First-principles data

HSE06@PBE gives Al$_2$GaInN$_4$ [I-42m, no. 121] (+2.25% shear deformation between [100] and [001]) a computed minimum direct band gap of 2.911 eV. PET-OMAD-S (machine-learned potential) gives Ga$_4$AgAu [Pmn2$_1$, no. 31] ((010) plane strained biaxially by +1.6%) (remark: doubtful: it relaxed to a cell whose proportions differ from the given one's by over 8%) a strain-induced change in total energy of 1.790 meV atom⁻¹ and a direction-averaged in-plane stress σ$_{ip}$ (positive for tension) of 1.044 GPa. PBE+D3(BJ) predicts that V2Pt3SSe9 [P3m1] (+2.25% shear strain between [0001] and [1-100]) has a magnetization M of 0.17 μ_B/atom. PET-OMat-S (machine-learned potential) gives rock-salt cadmium(II) oxide a v$_L$ (polycrystal) of 4.793 km s⁻¹, a polycrystalline shear wave velocity of 2.330 km s⁻¹ and a Debye temperature Θ$_D$ from the average sound velocity of 325.8 K. As measured, CdO (Fm-3m) has a Debye temperature of 255 K (NaCl type, 298 K, diffraction, X-ray Debye-Waller factors). PBEsol gives fcc nickel (antiferromagnetic order between adjacent (001) planes) a magnetization M of 0.00 μ_B/atom. As measured, Ni (Fm-3m) has a saturation moment per atom of 0.6 μB (bulk). r²SCAN predicts that h-magnesia [P6$_3$/mmc, no. 194] (external pressure of 4 GPa) has an atomic volume of 10.7 A^3/atom. Experimentally, MgO (Fm-3m) at ambient pressure has a volume of 9.31 Å³/atom (296 K, diffraction). SevenNet-0 (machine-learned potential) predicts that MgCuO2 [Pm, No. 6] has an atomic volume of 12.6 A^3/atom. rev-vdW-DF2 gives MoVSe$_2$Te$_2$ [P-6m2, no. 187] an atomic volume of 22.7 A^3/atom. PBEsol gives Ni$_2$CoFeB$_2$ [Fmm2, no. 42] a density of states within about 0.2 eV of the Fermi energy of 0.931 states/eV per atom, a spin polarization ratio near the Fermi energy of -37.65 % and a largest on-site spin moment of 1.955 μB. PET-OMat-S (machine-learned potential) gives GeZrCSn [P3m1, no. 156] a lowest optical phonon frequency at Γ (imaginary shown as negative) of 47.86 cm^-1. GFN1-xTB (tight binding) gives W2Mo2Se7Te [P3m1] (remark: doubtful: it relaxed to a cell whose proportions differ from the given one's by over 8%; without LO-TO splitting) an ω$_{max}$(Γ) of 305 cm^-1. HSE06@PBE predicts that 4H-zinc(II) sulfide (ε$_{biax}$ = +3.6% in the (0001) plane, all other strains zero) has a computed minimum direct band gap of 2.770 eV. Experimentally, unstrained ZnS (4H, P63mc) has a band gap of 3.85 eV. PBEsol gives Mg$_3$STe$_2$ [P3m1, no. 156] a bulk modulus B$_0$ of 41 GPa. revPBE gives AlFe$_2$B$_2$ [Cmmm, no. 65] ((001) plane strained biaxially by +1.6%) a density of states within about 0.2 eV of the Fermi energy of 0.420 states/eV per atom, a spin polarization ratio near the Fermi energy of -10.27 % and a largest on-site spin moment of 1.297 μB. In experiments on unstrained AlFe2B2 (Cmmm), the ordered moment is 1.19 μB (powder, for Fe, 2 K, saturation magnetization per Fe atom). PBEsol predicts that a 2D form of gallium(II) sulfide (uniaxial strain of -1.5% in the sheet plane, transverse to the shortest primitive vector) has an electron affinity of 3.85 eV. WC gives Fe$_4$HfY [F-43m, no. 216] a density of states within about 0.2 eV of the Fermi energy of 0.753 states/eV per atom, a spin polarization ratio near the Fermi energy of 17.36 % and a largest on-site spin moment of 1.738 μB. PBEsol predicts that Hf$_2$InLiO$_6$ [R3, no. 146] (uniaxial [0001] strain of -1%) has a ⟨ε$_⊥$⟩ of 0.182 %. LDA (VWN) predicts that Ni$_3$Cr [R-3m, no. 166] has a magnetization M of 0.00 μ_B/atom. PBEsol predicts that L10 CuNi has an atomic volume of 10.8 A^3/atom. PET-OMAD-S (machine-learned potential) predicts that PdRb$_2$C$_2$ [P-3m1, no. 164] has a stiffness matrix element C44 of 4.85 GPa and a Poisson's ratio (Voigt–Reuss–Hill average) of 0.317. SCAN predicts that NbTiSr$_2$O$_6$ [P4/mmm, no. 123] has a density of states within about 0.2 eV of the Fermi energy of 0.204 states/eV per atom. LDA gives Ni$_3$CoSi$_8$ [Pmmm, no. 47] (+1.12% shear deformation between [001] and [100]) a strain-induced change in total energy of 0.134 meV atom⁻¹ and a shear stress of 0.319 GPa. PET-MAD-S 1.6 (machine-learned potential) predicts that GST124 [I-4m2, no. 119] (remark: doubtful: it includes the strain energy of another functional's geometry) has a formation energy of 0.01 eV/atom. Experimentally, GeSb2Te4 (layered tetradymite-like, R-3m) has a formation enthalpy of -79.14 kJ/mol (298 K, silver-saturated, extrapolated from 455-505 K, EMF of galvanic cells). PBEsol gives Os$_4$RbCsO$_{12}$ [I-4m2, no. 119] ((001) plane strained biaxially by -2%) a cell parameter a of 7.014 Å, a c lattice constant of 10.27 Å, a calculated density of 7.702 g/cm³, a mean nearest-neighbour distance of 2.012 Å, a minimum distance from O to its nearest neighbors of 1.854 Å and a relative change in the (001) interplanar spacing of 1.565 %. Stillinger-Weber (force field) gives Cd2SSe [P3m1] a ΔE vs. Cm order of 1.104 meV atom⁻¹. PW91 predicts that MoTi$_4$N$_3$ [P6$_3$/mmc, no. 194] has a computed E$_{gap}$ of 0.00 eV. LDA gives NiCo2Si2 [P3m1] a density of states within about 0.2 eV of the Fermi energy of 0.721 states/eV per atom. PBEsol predicts that ZnAl2 [P-3m1] (-3% biaxial strain in the (0001) plane) has a density of states within about 0.2 eV of the Fermi energy of 0.354 states/eV per atom, an average electron speed at the Fermi level of 12.42 10⁵ m/s, a strain-induced change in total energy of 19.82 meV atom⁻¹ and a direction-averaged in-plane stress σ$_{ip}$ (positive for tension) of -6.084 GPa. PBEsol predicts that wurtzite cuprous chloride [P6$_3$mc, no. 186] ((0001) plane strained biaxially by +3%) has a computed minimum direct band gap of 0.533 eV. In the lab, unstrained CuCl (F-43m) shows a band gap of 3.5 eV (direct, approximate). LDA gives cubic aluminium phosphide an atomic volume of 20.2 A^3/atom. PW91 predicts that WHfN$_2$ [P-6m2, no. 187] ((0001) plane strained biaxially by -1.2%) has a density of states within about 0.2 eV of the Fermi energy of 0.230 states/eV per atom and an average electron speed at the Fermi level of 2.816 10⁵ m/s. PET-OMat-S (machine-learned potential) predicts that rutile VO2 [P42/mnm] (at 6 GPa) (remark: doubtful: it relaxed to a cell whose proportions differ from the given one's by over 8%) has an atomic volume of 10.0 A^3/atom. As measured, VO2 (P42/mnm) at ambient pressure has a volume of 9.77 Å³/atom (diffraction).